Calculated properties

crystal  space group  case  functional  atomic volume [Å^3/atom]  observed
delafossite CuRhO₂  R3̄m, no. 166  -  SevenNet-0 (machine-learned potential)  12  volume 11.71 Å³/atom (diffraction)
NaLiNi2O4  C2/m  +2% biaxial strain in the (001) plane  PBE  10  -
ordered PtNiGe₀.₅Si₁.₅  Pm, no. 6  -  PET-OMat-S (machine-learned potential)  14  -
B₄AsSb₃  Amm2, no. 38  -  PET-OMAD-S (machine-learned potential)  17  -
NbW₂Mo₂  Fmmm, no. 69  biaxial ε∥ = +1%, (100) plane  PET-MAD-S 1.6 (machine-learned potential)  16  -
NbW₃S₈  Imm2, no. 44  biaxial ε∥ = -2%, (010) plane  r2SCAN+D3(BJ)  18  -
ordered Cd₀.₅Hg₀.₅Se₀.₅Te₀.₅  R3m, no. 160  under 3 GPa pressure  r2SCAN  30  -
HfNb₃Si₄  Pmmm, no. 47  under 4 GPa pressure  PBEsol  15  -
NbCoPb  F4̄3m, no. 216  biaxial ε∥ = +3%, (110) plane  PET-OMAD-S (machine-learned potential)  18  -
Na2LiScF6  Fm-3m  -  r2SCAN  12  -
AuCu7O4  P2/m  -  MACE-MPA-0+D3(BJ) (machine-learned potential)  13  -
Mo₂N  R3̄m, no. 166  under uniaxial strain of +0.75% in the [0001] direction  MACE-MPA-0 (machine-learned potential)  12  unstrained Mo2N (I41/amd): volume 11.76 Å³/atom (diffraction)
Ba2Ti2N3F3  Cm  +2.4% biaxial strain in the (010) plane  PET-MAD-S 1.6 (machine-learned potential)  15  -
AlGa₂As₃  I4̄m2, no. 119  -  PBEsol  23  -
ordered Hf₀.₂₅Zr₀.₂₅Ti₀.₅Se₂  Pmm2, no. 25  -  PBEsol  25  -
zincblende CdS  -  under uniaxial strain of -1% in the [001] direction  PET-OMat-S (machine-learned potential)  26  unstrained CdS (F-43m): volume 24.81 Å³/atom (diffraction)
CuZn₂GaS₄  I4̄2m, no. 121  -  PET-MAD-S 1.6+D3(BJ) (machine-learned potential)  19  volume 19.03 Å³/atom (299 K, diffraction)
PdNiGeSi  Pmn21  +1.5% biaxial strain in the (001) plane  TPSS  14  -
TiSn2S3Se3  P3m1  -  PBE+D3(BJ)  23  -
ordered GeHf₀.₅Zr₀.₅O₃  I4mm, no. 107  under 6 GPa pressure  MACE-MPA-0 (machine-learned potential)  14  -
MgRuP₂  R3m, no. 160  -  PET-OMat-S (machine-learned potential)  21  -
ordered Hf₀.₅Ti₀.₅N  P4/mmm, no. 123  -  PBEsol  10  -
ordered Cd₀.₅Zn₀.₅S₀.₅Se₀.₅  R3m, no. 160  -  Stillinger-Weber (force field)  24  -
Sn  P6₃/mmc, no. 194  -  PET-MAD-S 1.6 (machine-learned potential)  36  Sn (I41/amd): volume 27.06 Å³/atom (298 K, diffraction)
InI  Cmcm  -  PET-MAD-S 1.6 (machine-learned potential)  37  volume 37.20 Å³/atom (diffraction)
ordered Rb₀.₅Li₀.₅TaO₃  Fm3̄m, no. 225  -  MACE-MPA-0+D3(BJ) (machine-learned potential)  13  -
Co₈BN  P4̄2m, no. 111  -  PET-OMat-S (machine-learned potential)  11  -
ordered ScIn₀.₅Ga₀.₅O₃  Cm, no. 8  under uniaxial strain of -1.5% in the [010] direction  MACE-MPA-0 (machine-learned potential)  12  -
ZrSiGe  F222, no. 22  -  MACE-MPA-0 (machine-learned potential)  17  -
CoNi4Cu5  P-6m2  -1.5% biaxial strain in the (0001) plane  EAM (force field)  11  -
Cd₅HgS₆  P3m1, no. 156  -  PBEsol  25  -
InGaSc2N4  Pm  -  LDA  13  -